ordered TiSTe0.75Se0.25, free-standing 2D crystal, +2.4% in-plane biaxial strain by LDA → energy relative to the unstrained cell 6.295 meV/atom, mean in-plane stress, positive in tension 1.273 N/m
FeCo2Au4 (R-3m) by EAM (force field) → shear modulus (Hill average) 43.97 GPa, Young's modulus (Hill average) 121.4 GPa, elastic constant C11 249.4 GPa, elastic constant C12 143.8 GPa, elastic constant C13 122.5 GPa, elastic constant C33 242.7 GPa
Co2Pd2GeSi3 (Pm) by PET-OMat-S (machine-learned potential) → energy of formation -0.5 eV per atom
ordered Mg0.5Zn0.5O (P3m1), biaxially strained by +2.4% in the (0001) plane by PBE → volume 13 Å³ per atom
Li2AuPtCd4 (R3m) by PBEsol → volume 17 Å³ per atom
Sr2FeSO6 (Fm-3m) by PET-OMat-S (machine-learned potential) → lowest optical phonon at the zone centre (negative if imaginary) 59.16 cm⁻¹
PtS2, free-standing 2D crystal by r2SCAN → ionization potential 6.7 eV
Ca2TiSnO6 (Pmm2) by optB86b-vdW → computed band gap 2.8 eV
Pb2STe (R-3m) by PBE (remark: doubtful: it includes the strain energy of another functional's geometry) → energy relative to the P3m1 structure -49.90 meV/atom
Tl2SrPbI6 (C2/m), biaxially strained by -3% in the (001) plane by PBE → computed smallest direct gap 2.443 eV
Cu2Al3 (P-3m1) by EAM (force field) (remark: without LO-TO splitting) → top optical phonon 300 cm⁻¹
FeCoMnNi (Pmmm) by MACE-MPA-0 (machine-learned potential) (remark: without LO-TO splitting) → top optical phonon 264 cm⁻¹
rock-salt ErSb (Fm-3m), +2% biaxial strain in the (111) plane, other dimensions held by LDA → net moment 1.3 μB per atom
GeSSe (P2/m) by optB88-vdW → lowest optical phonon at the zone centre (negative if imaginary) 72.75 cm⁻¹
TiReS4 (P-6m2), in the unit cell of WReS4 by rev-vdW-DF2 → mean distance to the nearest neighbour 2.400 Å, mean distance from the Ti site to its 6 nearest neighbours 2.401 Å
SrBi3 (Pm-3m) by PBEsol → bulk modulus 49 GPa
IrNi7Si8 (Cm) by PW91 → volume 13 Å³ per atom
GaAlO3 (R32), ordering with R32 symmetry, 75% of pairs unlike by HSE06@PBE → computed band gap 5.8 eV [experimental value: GaAlO3 (alloy, R-3c): band gap = 6.45 eV (film, XPS energy-loss onset)]
TlHClF (Ima2) by LDA (remark: doubtful: it includes the strain energy of another functional's geometry) → energy of formation -1.4 eV per atom
B4 MgO, biaxially strained by -3% in the (11-20) plane by rigid-ion Morse (force field) → lowest optical phonon at the zone centre (negative if imaginary) 164.4 cm⁻¹
TiWCo2 (P4/mmm) by MACE-MPA-0 (machine-learned potential) → energy of formation -0.1 eV per atom
ordered Mg0.75Cd0.125Zn0.125O (P4/mmm), biaxially strained by -0.75% in the (001) plane by PBE → volume 10 Å³ per atom
VReS4 (P-3m1), +0.5% biaxial strain in the (0001) plane by LDA → net moment 0.0 μB per atom
RuNi2Al (Fm-3m) by PBEsol → net moment 0.3 μB per atom